Calculated properties

Compound & Space group & System & measured & Theory & Remark & Atomic volume [Å³ per atom] \\
\hline
SnGe6Se3S2Te2 & Imm2 & at 2 GPa & - & SOGGA11 & - & 21.5 \\
VFe2Ni3 & P4/mmm & +2.4% biaxial strain in the (001) plane & - & MACE-MPA-0 (machine-learned potential) & - & 11.9 \\
Co6HfTiNbSi6 & Fmm2 & - & - & PBEsol & - & 12.6 \\
In2BAs3 & I4/mmm & - & - & r2SCAN & - & 20.3 \\
Mo2CrMn & Fm-3m & - & - & HSE06 & - & 13.2 \\
Cu5AuSn2 & Amm2 & under biaxial strain of -1.5% in the (001) plane & - & PBEsol & - & 14.6 \\
defect pyrochlore TlTaO3 & - & - & - & MACE-MPA-0 (machine-learned potential) & - & 15.6 \\
Zn2Ni12CuAg & Cmmm & - & - & r2SCAN & - & 11.3 \\
Ta2NbMo5 & I4/mmm & - & - & PET-MAD-S 1.6 (machine-learned potential) & - & 16.5 \\
TaV5Rh2 & P-4m2 & under biaxial strain of +2% in the (001) plane & - & PET-OMAD-S (machine-learned potential) & - & 14.1 \\
Ba2CaCu2Tl2O8 & I4/mmm & - & volume = 14.52 Å³/atom (diffraction) & PBEsol & - & 14.5 \\
Ba2ZrNbO6 & P4/mmm & - & - & SevenNet-l3i5 (machine-learned potential) & - & 14.9 \\
SbOBr & P4/nmm & - & - & PET-OMAD-S+D3(BJ) (machine-learned potential) & doubtful: it relaxed to a cell whose proportions differ from the given one's by over 8% & 18.5 \\
YGa & Cmcm & +1% strain applied along the [100] axis & unstrained YGa (Cmcm): volume = 23.79 Å³/atom (diffraction) & HSE12s & - & 24.3 \\
ordered Ta0.5Nb0.5Si & R-3m & - & - & PET-MAD-S 1.6 (machine-learned potential) & - & 16.7 \\
PtFe6Ni7 & P4/mmm & pressure: 3 GPa & - & PBEsol & - & 11.0 \\
Hg4ZnSeTe4 & R3m & -1% strain applied along the [0001] axis & - & PBEsol & - & 32.0 \\
Ir5Ni & Amm2 & - & - & r2SCAN & - & 13.8 \\
Pb3HgS4 & Pmm2 & - & - & r2SCAN & - & 26.0 \\
C6H5PO3 & P21/m & at 1 GPa & - & rVV10 & - & 10.1 \\
Hf2Pd3Au4 & C2/m & +1.6% uniaxial strain along [010] & - & GAM & - & 17.8 \\
Zr2Re2STe7 & P3m1 & - & - & r²SCAN+rVV10 & - & 27.4 \\
CuZn7 & R-3m & - & - & PBEsol & - & 13.6 \\
Ta2Pt & I4/mcm & - & - & EAM (force field) & - & 17.8 \\
C26H10N4 & P-1 & - & volume = 12.45 Å³/atom (100 K, diffraction) & LDA & - & 10.1 \\
h-Fe3O4 & Cmcm & pressure: 10 GPa & Fe3O4 (Fd-3m) at ambient pressure: volume = 10.57 Å³/atom (diffraction) & r2SCAN & not the ground state & 9.4 \\
VMo8 & I4/mmm & under biaxial strain of +1.6% in the (001) plane & - & BEEF-vdW & - & 16.0 \\
Sc3S & Cmcm & +3% strain applied along the [010] axis & - & MACE-MPA-0 (machine-learned potential) & - & 20.5 \\
CO2 & Pbcn & pressure: 4.5 GPa & CO2 (Pa-3) at ambient pressure: volume = 14.82 Å³/atom (150 K, diffraction) & LDA & - & 10.4 \\
CaH2 & Fm-3m & -0.5% biaxial strain in the (001) plane & unstrained CaH2 (Pnma): volume = 11.98 Å³/atom (diffraction) & LAK & - & 13.2 \\
LuAgO2 & P63/mmc & - & - & PBEsol & - & 15.4 \\
CoPt2Ni9 & P-3m1 & under biaxial strain of -1% in the (0001) plane & - & PET-OMat-S (machine-learned potential) & - & 11.5 \\